First-principles data

Q: What does r2SCAN+SOC give for C$_2$GeSi$_7$ (space group Imm2) ([010], [001] shear strain component = +1.5%)?
A: The density of states within about 0.2 eV of the Fermi level is 0.051 states/eV per atom.

Q: What does MS1 give for CNSi$_2$Zr$_4$ (space group P-3m1) (same cell size and shape as Ti$_4$Si$_2$CN)?
A: The density of states within about 0.2 eV of the Fermi level is 0.293 states/eV per atom.

Q: What does r2SCAN give for GeLa (space group Cmcm)?
A: The density of states within about 0.2 eV of the Fermi level is 0.804 states/eV per atom, the mean Fermi velocity is 3.185 10⁵ m/s, the shear modulus (Hill average) is 40.07 GPa, the Young's modulus (Hill average) is 100.1 GPa, the Poisson's ratio (Hill average) is 0.249 and the longitudinal speed of sound in a polycrystal is 4.305 km/s.

Q: What does HSE06 give for PbPd (space group Cmcm)?
A: The density of states within about 0.2 eV of the Fermi level is 0.433 states/eV per atom and the mean Fermi velocity is 10.06 10⁵ m/s.

Q: What does AM05 give for AgCuGa$_2$W$_4$ (space group Pm)?
A: The density of states within about 0.2 eV of the Fermi level is 0.456 states/eV per atom.

Task: estimate the HSE06 result for Ag$_5$AsSc (space group P4/mmm).
Answer: density of states within about 0.2 eV of the Fermi level 0.358 states/eV per atom

Task: estimate the r2SCAN result for Mg2Sc2Pt3 (space group R-3m).
Answer: density of states within about 0.2 eV of the Fermi level 0.523 states/eV per atom

In experiments on Ge2Mn2Yb (I4/mmm), the ordered moment is 3.03 μB (for Mn, at 10 K, by neutron diffraction, on a powder).
Task: estimate the PBEsol result for Ge$_2$Mn$_2$Yb (space group I4/mmm) ((001) in-plane biaxial strain of +1.6%, no out-of-plane cell relaxation) (remark: not the ground state; 4f moments left out).
Answer: density of states within about 0.2 eV of the Fermi level 0.596 states/eV per atom, spin polarisation near the Fermi level -29.93 %, largest spin moment on one atom 2.155 μB, energy relative to the unstrained cell 5.144 meV/atom and mean in-plane stress, positive in tension 3.333 GPa

Q: What does PBEsol give for IrNiSi$_4$ (space group R-3m)?
A: The density of states within about 0.2 eV of the Fermi level is 0.224 states/eV per atom.

Q: What does vdW-DF-C09 give for Hf5ZrC2P2 (space group Amm2) (-1.5% biaxial strain in the (100) plane)?
A: The density of states within about 0.2 eV of the Fermi level is 0.323 states/eV per atom.

Task: estimate the optB86b-vdW result for GaMo$_3$RhV$_3$ (space group R3).
Answer: density of states within about 0.2 eV of the Fermi level 1.265 states/eV per atom

Task: estimate the LDA result for Au3InSn2 (space group P6/mmm).
Answer: density of states within about 0.2 eV of the Fermi level 0.452 states/eV per atom